Compound, Symmetry, Theory, Result, observed
Ti3GeC2 MAX phase, -, revPBE+D3, lattice constant a 3.043 Å; lattice constant c 17.588 Å, "a = 3.08, c = 17.76 Å (MAX phase)"
vacancy-ordered double perovskite SnRb2Br6, Fm-3m, RPBE, lattice constant a 11.518 Å, a = 10.678 Å (powder X-ray diffraction)
NaSi3BO8, P-1, LAK, lattice constant a 6.809 Å; lattice constant b 7.181 Å; lattice constant c 7.423 Å; cell angle α 115.65 degrees; cell angle β 100.59 degrees; cell angle γ 107.04 degrees, "a = 7.839, b = 12.373, c = 6.807 Å (triclinic feldspar, B ordered in T1o, single crystal, 300 K, C-1 setting, single-crystal X-ray diffraction, on the paper's own axes)"
Rb2In2(Te4O10)(TeO3)2, P-1, vdW-DF3-opt2, lattice constant a 5.782 Å; lattice constant b 7.557 Å; lattice constant c 11.106 Å; cell angle α 79.88 degrees; cell angle β 89.26 degrees; cell angle γ 69.65 degrees, -
B2 ScRh, Pm-3m, r2SCAN+D3, lattice constant a 3.192 Å, a = 3.206 Å (experimental lattice constant quoted from earlier work)
epsilon-Cu3Sn, Cmcm, vdW-DF-cx, lattice constant a 5.487 Å; lattice constant b 47.863 Å; lattice constant c 4.266 Å, "a = 5.52, b = 47.79, c = 4.333 Å (293 K, diffraction, on the paper's own axes)"
AlTi2C MAX phase, -, HSE06+D3, lattice constant a 3.000 Å; lattice constant c 13.439 Å, a = 3.04 Å (Cr2AlC type)
antifluorite SnMg2, -, r2SCANh, lattice constant a 6.746 Å, a = 6.777 Å (fluorite type (C1))